LDA predicts that Se on the Mo site (Se(Mo)) in wolframite-type ZnMoO4 (on 1 of 4 sublattice sites) has a calculated largest spacing between adjacent energy levels near the Fermi level of 1.740 eV and a calculated HOMO-LUMO gap of 1.740 eV. Experimentally, undoped ZnMoO4 (wolframite, P2/c) has a band gap of 3.22 eV.
HISS predicts that a neutral N interstitial in Ga6AlN7 in Cm (28-atom cell) has a calculated largest spacing between adjacent energy levels near the Fermi level of 3.032 eV, a calculated HOMO-LUMO gap of 3.032 eV, a total spin moment per cell of 1 μ_B and a largest local spin magnetic moment μ_spin of 0.412 μ_B.
HSE06 gives zincblende InSb a calculated largest spacing between adjacent energy levels near the Fermi level of 0.367 eV and a calculated HOMO-LUMO gap of 0.367 eV. In experiments on it, the band gap is 0.17 eV (ZnS type, 298 K).
r2SCAN+rVV10 gives Ba on the Sr site (Ba(Sr)) in SrO2 in Cmcm (Ba doping level: 6.25%) a calculated largest spacing between adjacent energy levels near the Fermi level of 2.941 eV and a calculated HOMO-LUMO gap of 2.941 eV.
DD-r2SCANH gives a neutral Se antisite on the Sn site (Se(Sn)) in RaAg2SnSe4 in I222 (32-atom supercell) a calculated largest spacing between adjacent energy levels near the Fermi level of 1.489 eV and a calculated HOMO-LUMO gap of 1.489 eV.
GW (G₀W₀@r2SCAN) gives CaAlSiN3 in P21 a calculated largest spacing between adjacent energy levels near the Fermi level of 5.253 eV and a calculated HOMO-LUMO gap of 5.253 eV. Experimentally, CaAlSiN3 (alloy, Cmc21) has a band gap of 5.0 eV.
HSE06 predicts that Hg substituting for Zn in BeZnSi2As4 in I-4 (1 in 4) has a calculated largest spacing between adjacent energy levels near the Fermi level of 1.740 eV and a calculated HOMO-LUMO gap of 1.740 eV.
HSE06 predicts that Pt on the Rh site (Pt(Rh)) in KSrRhH6 in F-43m (on 1 of 8 sublattice sites) has a calculated largest spacing between adjacent energy levels near the Fermi level of 4.083 eV and a calculated HOMO-LUMO gap of 0.000 eV.